Computed values

In2AlSb3(1 0 0) slab in I-4m2, t_film = 4.6 Å by DFT (PBE) -> VBM depth below vacuum 4.9 eV
NbMo(1 0 0) slab in Cmmm, t_film = 6.5 Å by DFT (PBE) -> work function Φ 3.7 eV
HfZrTaS6 in Cm, two-dimensional structure, 1 ML by PBE+D3(BJ) -> theoretical energy gap 0.0 eV
FeSi-type RuSi, point defect P_Si, 1 out of 16 by PET-OMAD-S (machine-learned potential) -> ΔE_sub 0.3 eV
Hf2SSeTe2 in Cm by PET-OMat-S (machine-learned potential) (remark: doubtful: it includes the strain energy of another functional's geometry) -> formation energy per atom -1.1 eV/atom
TaNb4N5 in Amm2 by SCAN -> density of electronic states g(E) within roughly 0.4 eV on either side of the Fermi level 0.094 states/eV per atom
In3Ga2AlP6 in Cm, point defect Pb_Ga (site 2 of 2), 1 out of 6 by r2SCAN meta-GGA (remark: doubtful) -> ΔE_sub 1.8 eV
HfSn2Se6 in C2/m, two-dimensional structure, 1 ML by optB88-vdW -> electron band mass 0.42 m₀
SnSSe in P6_3mc, neutral point defect V_Se, +1.6% biaxial epitaxial strain on (0001) (ordered-phase indexing), 24-atom simulation cell by HSE06 hybrid DFT -> theoretical widest DOS gap near the Fermi level EF 0.771 eV, theoretical HOMO-LUMO gap 0.771 eV [measured: SnSSe (alloy, P-3m1): band gap = 1.59 eV (nanostructure, diffuse reflectance)]
GaAl5N6 in P31m, point defect C_N (site 2 of 3), 1 out of 18 by DFT (PBEsol) -> total magnetic moment per cell 0.999 μB, maximum site-projected spin moment 0.266 μB
BaSrZr2O6 in R3m by DFT (PBEsol) -> calculated density 5.799 g/cm^3, mean nearest-neighbour distance 2.205 Å, a-axis length 5.878 Å, c-axis lattice parameter 14.45 Å, mean separation ⟨d⟩ between zirconium and its 6 closest neighbors 2.082 Å
ScAlO3(1 0 0) slab in C2/m, t_film = 10.6 Å by DFT (PBE) -> VBM depth below vacuum 7.3 eV
Zn4S3O in P-43m by DFT (PBE) -> bulk modulus B0 80 GPa
Pb2SSe(11-20) slab in R-3m, t_film = 8.6 Å by RPBE -> electron affinity (EA) 3.3 eV
CoNi2Al3 in P-3m1 by DFT (PBE) (remark: doubtful: it includes the strain energy of another functional's geometry) -> formation energy per atom -0.6 eV/atom
K2Pb3P in R-3m by r2SCAN+rVV10 (remark: doubtful: it includes the strain energy of another functional's geometry) -> formation energy per atom -0.2 eV/atom